DFT results

According to GGA-PBEsol, IrCo3 (P-6m2) has an a of 2.584 angstrom, a c-axis lattice parameter of 7.991 angstrom, a ρ of 13.26 g/cc and an average nearest-neighbor distance of 2.460 angstrom.

According to LAK, trigonal zinc silicon nitride (P3m1, trigonal) has an electron effective mass of 0.27 m₀.

At the BLYP level, monoclinic NbMo3C2N2 (Pm, monoclinic) (under biaxial strain of -1.6% in the (010) plane) shows a mean density of states in a window of roughly ±0.2 eV centred on EF of 0.306 states/eV per atom, a strain energy of 12.39 meV atom⁻¹ and a mean biaxial stress (tension positive) of -11.30 GPa.

According to rigid-ion Morse (force field), rutile-type ZrO2 (P42/mnm) (remark: doubtful) has an energy relative to the P42/nmc phase of -84.21 meV atom⁻¹.

At the r²SCAN level, rhombohedral PdCoOSe (R3m, rhombohedral) (-0.75% uniaxial strain parallel to [0001]) shows a mean density of states in a window of roughly ±0.2 eV centred on EF of 0.414 states/eV per atom and an average vF of 2.973 10⁵ m/s.

At the GGA-PBEsol level, cubic YPb3 (Pm-3m, cubic) (remark: doubtful) shows an average vF of 6.124 10⁵ m/s.

At the GGA-PBEsol level, a sheet of antimony trisulfide (uniaxial ε = +4.8% along the shortest lattice translation) shows a strain energy of 12.76 meV atom⁻¹ and a uniaxial stress as force per unit width (positive for tension) of 3.264 N/m.

According to HSE06@PBE, trigonal In2GaAlP4 (P3m1, trigonal) has a calculated Eg of 1.4 eV. When Al0.25Ga0.25In0.5P (alloy, F-43m) is measured, the band gap is 2.25 eV (disordered alloy, at direct-indirect crossover composition).

According to PW91, orthorhombic Mn3Ru3Ge2 (Amm2, orthorhombic) (in the Mn3Co3Ge2 lattice) has a net magnetic moment μ of 0.8 Bohr magnetons per atom.

At the SevenNet-0 (machine-learned potential) level, trigonal PtNiGe3 (P3m1, trigonal) (remark: without LO-TO splitting) shows an ω_max(Γ) of 178 cm-1.

According to GFN1-xTB (tight binding), cubic aluminum phosphide (under biaxial strain of -0.8% in the (001) plane) has a strain energy of 0.890 meV atom⁻¹ and a mean biaxial stress (tension positive) of -0.843 GPa.

At the SevenNet-l3i5 (machine-learned potential) level, triclinic SnGeS3Se (P1, triclinic) (under biaxial strain of +3% in the (001) plane) shows a volume of 30 Å³/atom.

At the HSE06@PBE level, orthorhombic Na3AlCSe (Ima2, orthorhombic) (under biaxial strain of -1% in the (001) plane) shows a calculated Eg of 1.2 eV.

At the DFT-LDA level, tetragonal ordered Sc0.5In0.5N (P4/mmm, tetragonal) shows a lowest Γ-point phonon frequency excluding acoustic modes (imaginary reported as negative) of 152.1 cm-1.

At the GGA-PBEsol level, rhombohedral SnMgSe2 (R-3m, rhombohedral) shows a ρ of 5.290 g/cc, an average nearest-neighbor distance of 2.821 angstrom, an a of 4.048 angstrom, a c-axis lattice parameter of 19.97 angstrom and a ⟨dNN⟩ (Mg site, 6-fold coordination) of 2.768 angstrom.

At the DFT-LDA level, cubic ordered W3Ga0.5Al0.5 (Pm-3, cubic) shows a mean density of states in a window of roughly ±0.2 eV centred on EF of 0.399 states/eV per atom.

At the HSE level, cubic Ba2ZrSnO6 (Fm-3m, cubic) shows a calculated Eg of 5.3 eV. In experiments on BaZr0.5Sn0.5O3 (alloy, Pm-3m), the band gap is 4.2 eV (UV-vis diffuse reflectance at room temperature).

According to SevenNet-l3i5+D3(BJ) (machine-learned potential), rhombohedral LaYCr2O6 (R3, rhombohedral) (at 5 GPa) has a volume of 11 Å³/atom.

At the r²SCAN level, orthorhombic ordered AlAs0.25Sb0.75 (Cmmm, orthorhombic) (at 4 GPa) shows an a of 6.831 angstrom, a cell parameter along the b axis of 13.68 angstrom, a c-axis lattice parameter of 3.385 angstrom, a ρ of 5.756 g/cc, an average nearest-neighbor distance of 2.837 angstrom and a minimum first-shell coordination distance d_min of Al of 2.710 angstrom.

At the GGA-PBE level, zincblende silicon carbide (-0.75% uniaxial strain parallel to [110]) shows a directionally averaged hole effective mass (harmonic mean) of 0.490 m₀, a strain energy of 1.004 meV atom⁻¹ and a uniaxial stress (+ tensile, − compressive) of -3.436 GPa. Measurements on unstrained SiC (3C, F-43m) find a hole mass of 0.45 m_e.

According to MACE-MPA-0 (machine-learned potential), tetragonal HfZr2NbO8 (P-4m2, tetragonal) (remark: without LO-TO splitting) has an ω_max(Γ) of 646 cm-1.

According to GGA-PBE, tetragonal KNi2PBr (I4mm, tetragonal) (at 3 GPa) has a volumetric change of -6.208 %.

According to r²SCAN, monoclinic K2SnGeCl6 (Pm, monoclinic) has a formation energy from the elements of -1.5 eV per atom.

At the GGA-PBE level, alpha-zirconium (-0.5% uniaxial strain parallel to [0001]) shows a mean density of states in a window of roughly ±0.2 eV centred on EF of 1.018 states/eV per atom, an average vF of 2.887 10⁵ m/s, a strain energy of 0.266 meV atom⁻¹ and a uniaxial stress (+ tensile, − compressive) of -0.579 GPa.

According to GGA-PBEsol, MoRe2O9 (P4/mmm) (-1% biaxial strain in the (100) plane) has a volume of 13 Å³/atom.

According to PW91, orthorhombic TiGeO4 (Cmmm, orthorhombic) (under biaxial strain of +1% in the (100) plane) has a calculated Eg (direct) of 1.139 eV.

According to GGA-PBEsol, hexagonal Co6Ge2Si (P-6, hexagonal) (in the Pt6Ge2Si lattice) has a net magnetic moment μ of 0.7 Bohr magnetons per atom.

At the MACE-MPA-0+D3(BJ) (machine-learned potential) level, monoclinic lutetium pyrosilicate (P21/m, monoclinic) shows a bulk modulus B0 of 124 GPa.

At the SevenNet-0 (machine-learned potential) level, monoclinic ScInSi2O7 (C2/m, monoclinic) shows a bulk modulus B0 of 150 GPa.

According to GGA-PBEsol, HfTi4NbC6 (P3m1) has a ρ of 7.059 g/cc, an average nearest-neighbor distance of 2.179 angstrom, an a of 3.101 angstrom, a c-axis lattice parameter of 15.11 angstrom and a ⟨dNN⟩ (Ti site, 6-fold coordination) of 2.170 angstrom.

At the GGA-PBEsol level, orthorhombic dicobalt phosphide (-1.5% uniaxial strain parallel to [001]) shows an a of 5.455 angstrom, a cell parameter along the b axis of 3.483 angstrom, a c-axis lattice parameter of 6.434 angstrom, a ρ of 8.089 g/cc, an average nearest-neighbor distance of 2.145 angstrom and a minimum first-shell coordination distance d_min of P of 2.110 angstrom. In the lab, Co2P (oP12, Pnma) shows a = 5.67 Å (on the paper's own axes). In the lab, unstrained Co2P (Pnma) shows a density of 7.55 g/cm³ (X-ray).

At the GGA-PBE level, tetragonal Ti3NbN4 (P4/mmm, tetragonal) (-1.2% uniaxial strain parallel to [110]) shows a mean density of states in a window of roughly ±0.2 eV centred on EF of 0.428 states/eV per atom and a uniaxial stress (+ tensile, − compressive) of -7.242 GPa.